At the r2SCAN level, α-trimagnesium dinitride shows a density of 2.74 g/cm^3, a decomposition energy ΔE_d (compound minus competing phases) of -366 meV/atom and an atomisation energy per atom of 3.86 eV atom⁻¹. When it is measured, the density is 2.71 g/cm³ (specific gravity) and the cohesive energy is 442.96 kcal/mol, or 3.8417 eV per atom (enthalpy of atomisation at 298.15 K).
According to r2SCAN, the (1 -1 2) SnHf3O8 surface (space group P-1, no. 2) has a surface energy per unit area of 1.36 J m-2.
At the r2SCAN, at 300 K with vibrations level, L12 yttrium trialuminide (space group Pm-3m, no. 221) shows a V(300 K) from r2SCAN with phonon contributions of 19.39 A^3/atom.
At the the Boltzmann equation for a metal (on r2SCAN's electron-phonon coupling, with PBEsol's spin-orbit correction) level, Hf6C (space group P-31m) shows a r2SCAN electron mean free path at room temperature, including any spin-orbit correction of 4.8 nm, a resistivity due to phonon scattering at room temperature, calculated with the r2SCAN functional and any correction for spin-orbit interaction of 64.62 micro-ohm cm, a line resistivity at 8 nm linewidth and 300 K (square cross-section, r2SCAN with any spin-orbit coupling correction) of 67.8 micro-ohm cm, a Drude relaxation time at room temperature (r2SCAN, with any spin-orbit correction) of 14.9 fs, a resistivity anisotropy ρ_max/ρ_min of 1.60 and a phonon-limited resistivity along the most conductive direction at room temperature of 48.40 micro-ohm cm.
At the Boltzmann equation in r2SCAN+U level, gamma-sodium ferrite shows a relative contribution of phonon coherences to the lattice thermal conductivity at room temperature (BTE, r2SCAN+U) of 12.30 % and a r2SCAN+U average phonon linewidth-to-frequency ratio at room temperature of 3.5 %.
At the derived from AMSET without the carriers' screening of phonons (r2SCAN's bands fitted to HSE06's, with spin-orbit coupling), and from the phonons' Boltzmann equation (r2SCAN) level, MgIn2N2 (space group R-3m) shows a ZT_max (p-type, T = 300 K, calculated κ_ph) of 0.071.
At the Boltzmann equation in r2SCAN level, monoclinic lanthanum monosilicate shows a ratio of coherence conductivity κ_c to total lattice thermal conductivity κ_L at 600 K (BTE with the r2SCAN functional) of 34.15 %, a κ_L anisotropy (max/min) at 600 K from the r²SCAN phonon BTE of 1.28, a lattice thermal conductivity along the least conductive direction at 600 K (BTE, r2SCAN) of 1.67 W m-1 K-1, a r2SCAN Boltzmann-equation mean phonon linewidth relative to frequency at 600 K of 5.37 % and an average κ_L (r2SCAN, 600 K) of 1.87 W m-1 K-1.
At the a fit to the RPA's screening (on r2SCAN's bands) level, Mg2Ga2Te2S3 (space group P-3m1) shows a screening parameter of 1.20 Å⁻¹.
According to r2SCAN+rVV10, Al2GaN3 (space group Cm, no. 8) has an average volume per atom of 10.7 A^3/atom.
At the HSE06 level, Sc2Ba3O6 (space group I4/mmm, no. 139) shows a theoretical energy gap of 3.42 eV.
At the r2SCAN+D4 level, Ag7Pt5 (space group P-3m1, no. 164) shows an intermediate-to-maximum principal plasma frequency ratio of 1 and a solar absorptivity of a planar surface of 29 %.
At the HSE06 level, chalcopyrite BeSiAs2 (space group I-42d) shows a theoretical smallest direct band-gap energy E_g,dir of 1.64 eV.
At the DD-r2SCANH with spin-orbit coupling level, Al2BiLaO6 (space group Imm2, no. 44) shows a lowest direct band-to-band transition energy minus band gap in DD-r2SCANH of 0.20 eV.
According to the Boltzmann equation for a metal (r2SCAN, scaled by Ziman's formula, with PBEsol's spin-orbit correction), OsCaSi2 (space group P21/m, no. 11) has a phonon contribution to the resistivity at 77 K from Ziman's formula with the r2SCAN functional and any spin-orbit coupling (SOC) correction of 5.46 micro-ohm cm.
At the r2SCAN level, CuHg2BS4 (space group I-4) shows a density of 6.52 g/cm^3, a decomposition energy ΔE_d (compound minus competing phases) of 34 meV/atom and an atomisation energy per atom of 3.16 eV atom⁻¹.
According to r2SCAN+rVV10, Ag2TiO3 (space group C2/c) has a density of 6.67 g/cm^3, a decomposition energy ΔE_d (compound minus competing phases) of 11 meV/atom and an atomisation energy per atom of 5.06 eV atom⁻¹.
At the r2SCAN, for the best-conducting or the mean polarisation level, filled skutterudite Fe4NaSb12 (wavelength: 633, thickness: 10) (remark: above a zero of ε1 at 0.22 eV that is too damped to count) shows an E_pl of the lowest plasmon mode (best-conducting or average polarization) of 16.25 eV.
According to GW (G0W0 from HSE06), PbSe2 (lead diselenide) (space group Fd-3m, no. 227) (start: HSE06) has a theoretical energy gap of 0.31 eV.
At the r2SCANh level, KNdO2 (space group R-3m) (remark: 4f moments left out) shows a net spin moment of 0.00 μ_B/atom.
At the r2SCAN+rVV10 level, CH2ON4 (space group P41212, no. 92) shows an average volume per atom of 9.9 A^3/atom. Experiment gives it a volume of 10.51 Å³/atom (296 K, diffraction).
At the optB86b-vdW level, Cd2PdLa (space group Cmcm, no. 63) shows a net spin moment of 0.00 μ_B/atom.
At the r2SCAN level, Ba3GeO4 (space group Pnma, no. 62) shows a shear modulus of elasticity of 31 GPa and a Young's modulus of 80 GPa.
At the r2SCAN level, CoCaN (space group P42/mmc, no. 131) shows an average volume per atom of 14.9 A^3/atom.
At the r2SCAN level, Mn3W2Si (space group P63/mmc, no. 194) shows an intermediate-to-maximum principal plasma frequency ratio of 0.81, a solar absorptivity of a planar surface of 40 %, a luminous transmittance in daylight (200 nm film) of 0.00 %, a plasmonic quality factor −ε_1/ε_2 at 555 nm of 0.04, a spectral reflectance at 555 nm of 58 % and a difference in %R between polarizations (λ = 555 nm) of 4 points.